Within HSE06 hybrid DFT, AlRh2NiC [P4/mmm] is found to have a C33 of 373.4 GPa, a C44 of 27.41 GPa, a Poisson's ratio νH in the Hill approximation of 0.369, an aggregate compressional wave velocity VP of 6.322 km/s, a polycrystalline shear wave velocity of 2.879 km/s and a Debye temperature from elastic constants of 423.2 K.
SrMgZnAl2 [Imm2] was studied in SevenNet-l3i5 (machine-learned potential), where its formation energy per atom equals -0.23 eV/atom.
Ga3Al2P3As2 [Imm2] was studied in HSE06 hybrid DFT, where its computed lowest direct band-gap energy E_dir equals 2.021 eV and its orientationally averaged effective hole mass (harmonic average) equals 0.260 mₑ.
CaZr2Ir2 [I4/mmm] (biaxial ε∥ = -1.5%, (001) plane) was studied in HSE06 hybrid DFT (remark: without LO-TO splitting), where its highest Γ-point phonon frequency equals 247 cm^-1.
Within r²SCAN+rVV10, Ca2Pd3As [R-3m] is found to have an average volume per atom of 18.5 Å³/atom.
ZnSiN2 [I-42d] (biaxial ε∥ = +3%, (110) plane) was studied in HSE06 hybrid DFT, where its computed lowest direct band-gap energy E_dir equals 4.574 eV, its strain energy equals 24.99 meV per atom and its mean in-plane stress σ∥ (positive = tensile) equals 12.57 GPa.
Within SOGGA, LaRu2Zn3 [P6/mmm] is found to have a N(E) within ~0.2 eV of EF of 0.699 states/eV per atom.
Gd3RbNa2S6 [C2/m] was studied in HSE06 hybrid DFT, where its lowest ω_opt(Γ) (< 0 if imaginary) equals 73.89 cm^-1.
Within SCAN, FeGaGe [F-43m] is found to have a N(E) within ~0.2 eV of EF of 0.824 states/eV per atom and an average vF of 4.322 10⁵ m/s.
Within DFT-LDA, Mo3Ge4Si2 [C222] is found to have a computed E_gap of 0.00 eV.
BaIn2O4 [I41/amd] (constrained to the BaAu2O4 lattice) was studied in r2SCAN meta-GGA (remark: without LO-TO splitting), where its highest Γ-point phonon frequency equals 618 cm^-1.
LaGaAl [P-6m2] was studied in DFT (PBEsol), where its bulk modulus equals 69 GPa.
Bi2Se2Te [C2/m] was studied in SevenNet-l3i5+D3(BJ) (machine-learned potential), where its average volume per atom equals 30.2 Å³/atom. In the lab, Bi2Se2Te (R-3m) shows a volume of 29.43 Å³/atom (diffraction).
NbCo5 [Cmmm] was studied in DFT (PBEsol) (remark: without LO-TO splitting), where its highest Γ-point phonon frequency equals 280 cm^-1.
Mn4Ru2AlGa5 [I4mm] was studied in optB88-vdW (remark: not the ground state), where its net magnetic moment μ equals 0.86 Bohr magnetons per atom.
Within r2SCAN meta-GGA, PdAl4Si [P4/mmm] is found to have an average volume per atom of 17.4 Å³/atom.